MACE-MPA-0 (machine-learned potential) run on rock-salt ZrC in Fm-3m, #225 (remark: without LO-TO splitting) finished: highest phonon wavenumber at q = 0 (without LO–TO splitting) = 359 cm^-1 [experiment: zone-centre TO phonon = 13 THz (zone-centre optical mode, TO and LO not distinguished)]
SevenNet-l3i5 (machine-learned potential) run on WMoN2 in Pmm2, #25 (remark: without LO-TO splitting) finished: highest phonon wavenumber at q = 0 (without LO–TO splitting) = 524 cm^-1
MACE-MPA-0 (machine-learned potential) run on HfVNi6 in P-6m2 (remark: without LO-TO splitting) finished: highest phonon wavenumber at q = 0 (without LO–TO splitting) = 247 cm^-1
PBE+D4 run on trigonal Te in P3121, -1% biaxial strain in the (0001) plane (remark: without LO-TO splitting) finished: highest phonon wavenumber at q = 0 (without LO–TO splitting) = 135 cm^-1 [experiment: unstrained Te (trigonal, P3121): highest zone-centre phonon = 140 cm⁻¹ (300 K, Raman scattering)]
GFN1-xTB (tight binding) run on 2H-WSe2, uniaxially strained by +2% along [11-20] (remark: without LO-TO splitting) finished: highest phonon wavenumber at q = 0 (without LO–TO splitting) = 307 cm^-1 [experiment: unstrained WSe2 (P63/mmc): highest zone-centre phonon = 310 cm⁻¹ (resonant Raman scattering)]
DFT (PBEsol) run on Sn3SeTe2 in P-3m1, at 2 GPa (remark: without LO-TO splitting) finished: highest phonon wavenumber at q = 0 (without LO–TO splitting) = 150 cm^-1
CHGNet 0.3.0 (machine-learned potential) run on LaSc2BiO6 in R32, #155 (remark: without LO-TO splitting) finished: highest phonon wavenumber at q = 0 (without LO–TO splitting) = 652 cm^-1
rev-vdW-DF2 run on TaW in Cmmm (remark: without LO-TO splitting) finished: highest phonon wavenumber at q = 0 (without LO–TO splitting) = 196 cm^-1
DFT-LDA run on AgInCl4 in C2/m, #12 (remark: without LO-TO splitting) finished: highest phonon wavenumber at q = 0 (without LO–TO splitting) = 292 cm^-1
PET-OMAD-S (machine-learned potential) run on hcp Ru in P63/mmc, +3% biaxial strain in the (10-10) plane, other dimensions held (remark: without LO-TO splitting) finished: highest phonon wavenumber at q = 0 (without LO–TO splitting) = 191 cm^-1
rev-vdW-DF2 run on ZnSnO3 in R3m, #160, +2.4% biaxial (0001) strain at constant perpendicular cell length (remark: without LO-TO splitting) finished: highest phonon wavenumber at q = 0 (without LO–TO splitting) = 526 cm^-1
r2SCAN meta-GGA run on Cu2PbGeS4 in I-4, #82, -1.2% biaxial strain parallel to (001) (remark: without LO-TO splitting) finished: highest phonon wavenumber at q = 0 (without LO–TO splitting) = 347 cm^-1